Computed values

Formula; Space group; Case; Method; Remark; Result; observed
FeSi2; P6/mmm; -; DFT-LDA; -; magnetization M 0.81 μB/atom; -
UH2O4; Cmce; +1% biaxial strain in the (100) plane; r2SCAN meta-GGA; without LO-TO splitting; highest Γ-point phonon frequency 3552 cm^-1; -
Ba2RuZnO6; Fm-3m, cubic; -; r2SCAN+D3(BJ)-ATM; not the ground state; mean atomic volume 13.0 Å^3/atom; -
TlCrO2Cl2; Pmm2, orthorhombic; spins ferromagnetic; rVV10; -; compression modulus 38 GPa; -
W5Rh; P4/mmm; -; rMS-RPBEl; -; formation energy per atom 0.14 eV/atom; -
NaPdAu3C6N6; P312; at 4 GPa; MACE-MPA-0 (machine-learned potential); -; mean atomic volume 15.3 Å^3/atom; -
BaMgBi2; I4/mmm, tetragonal; -; HSE06 hybrid DFT; -; formation energy per atom -0.78 eV/atom; -
CS14; R-3m; -; PBEsol+D3(BJ); -; calculated E_gap 1.96 eV; -
chalcopyrite ZnGeAs2; I-42d, tetragonal; -; HSE06 hybrid DFT; -; calculated minimum direct band gap 1.026 eV; band gap 1.15 eV
MgZn3Se3Te; R3m; -; MACE-MPA-0 (machine-learned potential); -; lowest optical phonon frequency at Γ (imaginary shown as negative) 34.49 cm^-1; -
body-centered cubic Nb; -; +1.6% biaxial strain in the (110) plane; r2SCAN meta-GGA; -; "density 8.525 g cm⁻³; mean nearest-neighbour distance 2.826 Å; shortest Nb–neighbor distance in the first coordination shell 2.826 Å; longest Nb–neighbour distance in the first coordination sphere 2.905 Å; out-of-plane strain normal to (110) -2.569 %"; unstrained Nb (cubic, Im-3m): density 8.55 g/cm³
AlGaS2Se; Cmc21; +1.6% biaxial strain in the (010) plane; mTASK; -; directionally averaged hole effective mass (harmonic mean) 0.953 m_e; -
AlB2-type ZrB2; P6/mmm, hexagonal; +2% uniaxial strain along [0001]; MS-PBEl; -; mean atomic volume 10.4 Å^3/atom; unstrained ZrB2 (P6/mmm): volume 10.18 Å³/atom (diffraction)
Cd4CuO5; R3m; at 8 GPa; GGA-PBEsol; -; magnetization M 0.07 μB/atom; -
Ga8Si3GeO4; C2, monoclinic; -1.5% biaxial strain in the (100) plane; r2SCAN meta-GGA; -; mean atomic volume 16.4 Å^3/atom; -
Cu; Im-3m; at 2 GPa; r2SCAN meta-GGA; -; mean atomic volume 11.3 Å^3/atom; Cu (Fm-3m) at ambient pressure: volume 11.81 Å³/atom (diffraction)